DFT results

At the r2SCAN level, strontium metatantalate in C2/m shows a nearest neighbours (Ta–O) of 1.82 Å and a nearest neighbours (Sr–O) of 2.51 Å.
According to HSE06 + SOC, electrons in Cu2Ga2Se3S in C2 has a Seebeck coefficient at 300 K (doping 1e+18 per cm³) of -241 μV/K, a Seebeck coefficient at 300 K (doping 1e+19 per cm³) of -87 μV/K and a Seebeck coefficient at 300 K (doping 1e+20 per cm³) of -24 μV/K.
According to r2SCAN + SOC, electrons in Cd4ZnTe5 in R3m has a Seebeck coefficient at 600 K (doping 1e+18 per cm³) of -295 μV/K, a Seebeck coefficient at 600 K (doping 1e+19 per cm³) of -128 μV/K and a Seebeck coefficient at 600 K (doping 1e+20 per cm³) of -39 μV/K.
According to r2SCAN + SOC, lutetium(III) nitride in Fm-3m (remark: The undoped crystal's own electrons and holes change the coefficient by 10 μV/K or more up to 10¹⁹ per cm³ at 300 K, up to 10²⁰ at 600 K and up to 10²⁰ at 900 K, and the second set's often at heavier doping and lower temperature too. Those values, of which some even have their sign reversed, hang on the gap, and on giving electrons and holes the same relaxation time. r2SCAN usually makes a gap too narrow) has a undoped Seebeck coefficient with scattering by density of states (300 K) of -284 μV/K, a undoped Seebeck coefficient with scattering by density of states (600 K) of -183 μV/K and a undoped Seebeck coefficient with scattering by density of states (900 K) of -148 μV/K.
According to r2SCAN, BaN8Si6 in Imm2 has an electronic permittivity of 4.43, an ionic permittivity of 6.24, a refractive index of 2.10, a birefringence of 0.050, a reflectance below the gap of 0.127 and an electronic polarisability of 22.9 Å³ per formula unit.
At the r2SCAN level, AsAu3S3 in R3c shows a vibrational free energy (50 K) of 31 meV/atom, a vibrational free energy (100 K) of 24 meV/atom, a vibrational free energy (200 K) of -2 meV/atom, a vibrational free energy (298 K) of -38 meV/atom, a vibrational free energy (600 K) of -189 meV/atom and a vibrational free energy (1000 K) of -450 meV/atom.
At the r2SCAN level, BiO3Sr in R-3 shows an electron Frohlich coupling of 1.41, an electron polaron binding of 62 meV, an electron polaron mass of 0.48 m_e and a mean longitudinal polar phonon of 43 meV.
At the r2SCAN+U level, BaMn2O4 in P2_1/m shows an isochoric specific heat at 298 K of 0.446 J/(g K).
At the r2SCAN and r2SCAN+rVV10 level, elpasolite caesium silver bismuth chloride shows a highest polar longitudinal frequency of 262 cm-1.
According to r2SCAN, PtAlCrO6 in P42nm (at 600 K) (remark: metallic, and in good metals electrons carry most of the heat; the lattice part leaves out scattering by electrons, so may be too high) has a lattice thermal conductivity (a) of 12 W/(m K), a lattice thermal conductivity (b) of 12 W/(m K) and a lattice thermal conductivity (c) of 15 W/(m K).
At the r2SCAN + SOC level, p-type transport in Ba(OH)2·H2O in Pmc2_1 shows a Seebeck coefficient at 900 K (doping 1e+18 per cm³) of 871 μV/K, a Seebeck coefficient at 900 K (doping 1e+19 per cm³) of 673 μV/K, a Seebeck coefficient at 900 K (doping 1e+20 per cm³) of 474 μV/K and a Seebeck coefficient at 900 K (doping 1e+21 per cm³) of 276 μV/K.
According to r2SCAN + SOC, free carriers (electrons) in CuK2Se4Ta in Fddd has a highest power factor over relaxation time (300 K) of 11 ×10¹⁰ W/(m K² s), a highest power factor over relaxation time (600 K) of 15 ×10¹⁰ W/(m K² s) and a highest power factor over relaxation time (900 K) of 16 ×10¹⁰ W/(m K² s).
At the r2SCAN+rVV10 level, NH4BeF3 in P21/c shows a volume of 8.8 Å³/atom. As measured, NH4BeF3 (Pc) has a volume of 9.49 Å³/atom (diffraction).
According to r2SCAN+rVV10, AgSbS in Pnma has a volume of 26.6 Å³/atom.
According to r2SCAN + SOC, free carriers (electrons) in tantalum(IV) oxide in Pbca (remark: The undoped crystal's own electrons and holes change the coefficient by 10 μV/K or more up to 10²⁰ per cm³ at 300 K, up to 10²⁰ at 600 K and up to 10²⁰ at 900 K, and the second set's often at heavier doping and lower temperature too. Those values hang on the overlap, and on giving electrons and holes the same relaxation time. r2SCAN can close a real gap. HSE06 gives these bands a gap of 0.45 eV) has a Seebeck coefficient at 300 K (doping 1e+18 per cm³) of -31 μV/K, a Seebeck coefficient at 300 K (doping 1e+19 per cm³) of -37 μV/K, a Seebeck coefficient at 300 K (doping 1e+20 per cm³) of -67 μV/K and a Seebeck coefficient at 300 K (doping 1e+21 per cm³) of -24 μV/K.
At the r2SCAN level, Se4V5 in C2/m shows a mean phonon frequency of 189 cm-1, a Debye temperature of the mean phonon frequency of 362 K, a widest phonon gap of 13 cm-1, a zero point energy of 35.1 meV/atom and an isochoric specific heat at 298 K of 0.365 J/(g K).